HfZrTiSiO8 (P2), +1% biaxial strain in the (100) plane | GLLB-SC | calculated minimum direct band gap 4.859 eV
magnesium silicon nitride (P-6m2, #187) | PBEsol | mass density 3.389 g/cm³ | average nearest-neighbor distance ⟨d_NN⟩ 1.955 Å | lattice parameter a 3.387 Å | cell length c 3.966 Å | average Si-site bond length (5 nearest neighbors) 1.966 Å [lab value: MgSiN2 (Pna21): density 3140 kg/m³ (ceramic, 300 K)]
ordered Ge0.2Si0.8C (R3m, #160), at 1.5 GPa | LDA | volume per atom 10.2 Å^3/atom
brownmillerite Sr2In2O5 (Ima2, #46), -3% uniaxial strain along [001] | HSE06 | calculated band gap E_g 2.14 eV
YGa2Al2N5 (Cm), on the lattice of YSc2Al2N5 | PBE | calculated band gap E_g 1.57 eV
MgAg2SiO4 (I-4, #82) | PBEsol (remark: doubtful) | hole effective mass (harmonic mean over directions) 2.284 m_0
cadmium aluminum oxide (Cd3Al2O6) (R3m, #160) | SevenNet-0 (machine-learned potential) (remark: without LO-TO splitting) | highest phonon wavenumber at q = 0 (without LO–TO splitting) 583 1/cm
LiZn3SbO6 (R-3c, #167) | PBEsol | formation energy -1.43 eV per atom
HfSSe, freestanding sheet, +1.6% uniaxial strain along a shortest lattice vector | r2SCAN (remark: doubtful) | conduction band minimum below the vacuum level 4.90 eV
fluorite-type magnesium fluoride | PET-OMAD-S (machine-learned potential) | volume per atom 10.0 Å^3/atom [lab value: MgF2 (P42/mnm): volume 10.73 Å³/atom (diffraction)]
Sc3BSn (Pm-3m, #221), on the lattice of Sc3BPb | BLYP (remark: without LO-TO splitting) | highest phonon wavenumber at q = 0 (without LO–TO splitting) 442 1/cm
Cr2P2VO8 (P21/c, #14) | PBE+U | lattice parameter a 6.405 Å | length of lattice vector b 4.875 Å | cell length c 10.44 Å | lattice angle β of the conventional cell 90.20 degrees
ordered InGa0.5Al0.5O3 (P-6m2, #187) | PBE | electron effective mass m* 0.21 m_0
delta′-LiAl3 (Pm-3m), +1.5% uniaxial strain along [111] | PBEsol | volume per atom 16.2 Å^3/atom
iron orthoniobate (Cmmm, #65), no spin | PW91 (remark: doubtful) | N(E) within ~0.4 eV of E_F 0.738 states/eV per atom
PtSTe (Cm, #8), +3% uniaxial strain along [010] | PBEsol | lattice parameter a 10.22 Å | length of lattice vector b 7.809 Å | cell length c 8.146 Å | mass density 9.078 g/cm³ | average nearest-neighbor distance ⟨d_NN⟩ 2.498 Å | shortest center-to-vertex distance in the Te coordination polyhedron 2.638 Å
ordered Ga0.5Al0.5N (P3m1, #156), P3m1 order with 17% unlike pairs | PBEsol | volume per atom 10.9 Å^3/atom
ordered PbHf0.5Ti0.5Se3 (Pmm2, #25) | PBE+U | calculated band gap E_g 0.61 eV
Mo-Fe-Ni compound MoFeNi (P3m1, #156) | PBEsol (remark: doubtful) | spin polarization near the Fermi level -30.19 %
WReS2Te2 (Pmn21, #31) | r²SCAN+D3(BJ) | formation energy -0.35 eV per atom
barium strontium tantalum oxide (Ba3SrTa2O9) (P-3m1, #164), -3% biaxial strain in the (0001) plane | MACE-MPA-0 (machine-learned potential) | ΔE vs. the undeformed cell 17.87 meV atom⁻¹ | ⟨σ_∥⟩ (tension positive) -6.272 GPa
Ta3CN2 (Imm2), Imm2 order with 33% unlike pairs | revTPSS | N(E) within ~0.4 eV of E_F 0.402 states/eV per atom
Sn2SSe (P4/mmm), on the lattice of Cd2SSe | PW91 | stiffness matrix element C44 13.02 GPa
B2 cobalt aluminide (Pm-3m, #221) | BLYP | volume per atom 12.1 Å^3/atom